MS2 predicts that ordered Cd₀.₅Zn₀.₅Se [Pmc2₁] has a calculated electronic band gap of 1.2 eV. Experiment gives Cd0.5Zn0.5Se (alloy, F-43m) a band gap of 2.1 eV (experimental value quoted from Adachi's 2009 compilation).
SevenNet-0 (machine-learned potential) gives Ge₂Mo₃Nb₃Si [P6̄2m] a cell volume per atom of 16 A^3/atom.